La2Ni2GeP (P-6m2); HISS; calculated band gap: 0.00 eV
InAlP2 (R3m), +2% biaxial strain in the (11-20) plane; evGW0@r²SCAN; calculated band gap: 1.92 eV [expt.: In0.5Al0.5P (zincblende random alloy, F-43m): smallest direct gap 2.6 eV (film, low-temperature optical absorption)]